{"compound": "Zn15SrTeS15", "space_group": "#31", "method": "r²SCANh", "computed band gap Eg [eV]": 3.25}
{"compound": "strontium oxide (SrO)", "space_group": "#194", "method": "hybrid DFT (HSE06)", "average volume per atom [A^3/atom]": 16.9, "experiment": "SrO (Fm-3m): volume = 17.19 Å³/atom (298 K, diffraction)"}
{"compound": "TlCo2O4", "space_group": "P21/m", "method": "DFT (r2SCAN)", "calculated density [g/cc]": 7.32, "atomization energy per atom [eV atom⁻¹]": 4.44, "total density of states (TDOS) at EF [per eV per atom]": 0.298}
{"compound": "Al3AsP2", "space_group": "#36", "system": "(110) facet", "method": "r²SCAN+rVV10", "surface energy per unit area [J/m^2]": 0.99}
{"compound": "ScSbO4", "space_group": "#88", "system": "(110) facet", "method": "band alignment in G0W0 (on r²SCAN's bands)", "IP (G0W0) [eV]": 9.29, "G0W0 electron affinity of the most stable surface [eV]": 4.59}
{"compound": "Sn2Sr3O7", "space_group": "#63", "method": "DFT (r2SCAN)", "hole polaron level above the VBM [eV]": 1.73, "self-trapping energy for holes [eV]": 0.64}
{"compound": "InPdLa", "space_group": "#189", "system": "hydrogen interstitial", "method": "DFT (r2SCAN)", "binding energy for single-H insertion [eV]": 0.34, "relaxation volume Ω_rel of an interstitial hydrogen atom [Å³]": 3.0, "Δμ_tot of the cell upon incorporation of a single H atom [μB]": 0.00}
{"compound": "Si2H2S3", "space_group": "#62", "method": "HSE06+D3", "ΔEf [eV atom⁻¹]": -0.46}